DFT results

- Zr₂Au [I4/mmm, #139]: DFT (PBE) length of lattice vector a 3.305 Å, unit cell dimension c 11.70 Å [lab value: a = 3.28, c = 11.6 Å (C11b)]
- InGaAlN₃ [P3m1, #156], Pb(Ga), 1 of 4 replaced: DFT (PBEsol) length of lattice vector a 3.314 Å, unit cell dimension c 8.180 Å, mean dopant–neighbour distance over the 4 closest atoms 2.225 Å, atomic volume change ΔΩ/Ω_0 4.713 %
- Mo₂SeTe₃ [P3m1, #156], Bi(Te) (site 2 of 3), Bi doping level: 16.7%: rev-vdW-DF2 length of lattice vector a 3.463 Å, unit cell dimension c 13.91 Å, mean dopant–neighbour distance over the 3 closest atoms 2.960 Å, atomic volume change ΔΩ/Ω_0 0.148 %
- TiNbSi₄ [Amm2, #38]: DFT (PBE) length of lattice vector a 3.594 Å, b-axis lattice constant 3.552 Å, unit cell dimension c 13.80 Å
- CuS2 [Pa-3]: DFT (PBE) length of lattice vector a 5.821 Å [lab value: a = 5.789 Å (diffraction)]
- CdHgTe₂ [P4̄m2, #115], Al(Hg), 1 of 8 replaced: DFT (PBE) length of lattice vector a 4.696 Å, unit cell dimension c 6.613 Å, mean dopant–neighbour distance over the 4 closest atoms 2.692 Å, atomic volume change ΔΩ/Ω_0 -0.413 %
- HfZr₃N₄ [Pm3̄m, #221], S(N) (next to 6 Zr), 1 of 32 replaced: r2SCAN meta-GGA length of lattice vector a 4.593 Å, mean dopant–neighbour distance over the 6 closest atoms 2.473 Å, atomic volume change ΔΩ/Ω_0 1.563 %
- RhPd₂ [C2/m, #12]: DFT (PBE) length of lattice vector a 14.28 Å, b-axis lattice constant 2.774 Å, unit cell dimension c 4.775 Å, ρ 11.76 g/cm3, mean nearest-neighbor separation 2.709 Å, conventional-cell β 109.4 degrees
- CoCuSi₄ [R3̄m, #166], As(Si) (10-fold site), in-plane biaxial strain of +4.5%, (0001) orientation (pseudocubic {111}), 1-in-16 substitution: DFT (PBEsol) length of lattice vector a 4.026 Å, unit cell dimension c 18.25 Å, mean dopant–neighbour distance over the 10 closest atoms 2.664 Å, atomic volume change ΔΩ/Ω_0 0.456 %
- PtPd2Ni [R3m]: DFT (PBEsol) length of lattice vector a 2.705 Å, unit cell dimension c 52.10 Å, ρ 14.08 g/cm3, mean nearest-neighbor separation 2.598 Å, mean nearest-neighbour (NN) distance of platinum for a coordination number of 12 2.737 Å
- WMo3S3Te5 [P1], Cl substituting for S (site 3 of 3), 1 in 6: r2SCAN+rVV10 length of lattice vector a 3.405 Å, b-axis lattice constant 5.866 Å, unit cell dimension c 14.11 Å, mean dopant–neighbour distance over the 3 closest atoms 2.498 Å, atomic volume change ΔΩ/Ω_0 0.365 %
- KAuC₂N₂ [R3̄, #148], Ba(K) (site 1 of 2), 1 of 6 replaced: DFT (PBE) length of lattice vector a 7.579 Å, unit cell dimension c 26.02 Å, mean dopant–neighbour distance over the 6 closest atoms 2.825 Å, atomic volume change ΔΩ/Ω_0 -0.609 %
- Ga₄AlPAs₄ [Cm, #8], Sn(As) (site 3 of 4), 1 of 12 replaced: DFT (PBE) length of lattice vector a 7.006 Å, b-axis lattice constant 4.050 Å, unit cell dimension c 16.72 Å, mean dopant–neighbour distance over the 4 closest atoms 2.594 Å, atomic volume change ΔΩ/Ω_0 1.683 %
- NbMoS4 [P-6m2], In substituting for Nb, 1 in 4: PBE+D3(BJ) length of lattice vector a 3.253 Å, unit cell dimension c 12.02 Å, mean dopant–neighbour distance over the 6 closest atoms 2.577 Å, atomic volume change ΔΩ/Ω_0 2.172 %
- InGaAl2N4 [P-42m], Zn substituting for Ga, under +1% of biaxial strain in the (001) plane, 1 in 4: DFT (PBEsol) length of lattice vector a 4.607 Å, unit cell dimension c 4.516 Å, mean dopant–neighbour distance over the 4 closest atoms 2.043 Å, atomic volume change ΔΩ/Ω_0 0.540 %
- bismuth orthoniobate [P2/c, #13]: DFT (PBE) length of lattice vector a 5.288 Å, b-axis lattice constant 5.738 Å, unit cell dimension c 5.410 Å, ρ 7.441 g/cm3, mean nearest-neighbor separation 2.006 Å, conventional-cell β 95.74 degrees [lab value: BiNbO4 (phase not stated): density 7.297 g/cm³ (from XRD lattice parameters)]
- zirconium(III) nitride [P6₃/mmc, #194], C(N), C doping level: 12.5%: r2SCAN meta-GGA length of lattice vector a 3.200 Å, unit cell dimension c 5.501 Å, mean dopant–neighbour distance over the 6 closest atoms 2.294 Å, atomic volume change ΔΩ/Ω_0 1.045 %
- FeB-type hafnium monosilicide: DFT (PBE) length of lattice vector a 6.900 Å, b-axis lattice constant 3.791 Å, unit cell dimension c 5.245 Å [lab value: a = 6.889, b = 3.772, c = 5.223 Å (diffraction, on the paper's own axes)]
- L10 PtPd [P4/mmm, #123], Fe(Pt), 12.5% Fe-doped, under -0.75% (001) epitaxial strain: DFT (PBE) length of lattice vector a 2.772 Å, unit cell dimension c 3.962 Å, mean dopant–neighbour distance over the 12 closest atoms 2.755 Å, atomic volume change ΔΩ/Ω_0 -0.597 %
- PdZnAl₄ [R3̄m, #166], Ga(Zn), 1 of 4 replaced: DFT (PBEsol) length of lattice vector a 4.169 Å, unit cell dimension c 20.63 Å, mean dopant–neighbour distance over the 8 closest atoms 2.635 Å, atomic volume change ΔΩ/Ω_0 0.795 %
- tetragonal LaC2 [I4/mmm]: DFT (PBEsol) length of lattice vector a 3.891 Å, unit cell dimension c 6.528 Å, ρ 5.476 g/cm3, mean nearest-neighbor separation 1.736 Å, minimum interatomic distance 1.297 Å [lab value: a = 3.934, c = 6.572 Å (diffraction), density 5.29 g/cm³ (tetragonal, 298 K)]
- CdZnS2 [P3m1], N substituting for S (next to 3 Cd and 1 Zn), 12.5% N: DFT (PBE) length of lattice vector a 3.933 Å, unit cell dimension c 6.507 Å, mean dopant–neighbour distance over the 4 closest atoms 2.145 Å, atomic volume change ΔΩ/Ω_0 -5.667 %
- TiVFe₂ [P4/mmm, #123]: DFT (PBEsol) length of lattice vector a 2.874 Å, unit cell dimension c 5.809 Å, ρ 7.283 g/cm3, mean nearest-neighbor separation 2.482 Å, minimum interatomic distance 2.465 Å
- SrRh2 [Fd-3m]: r2SCAN meta-GGA length of lattice vector a 7.703 Å [lab value: a = 7.69 Å (MgCu2 type)]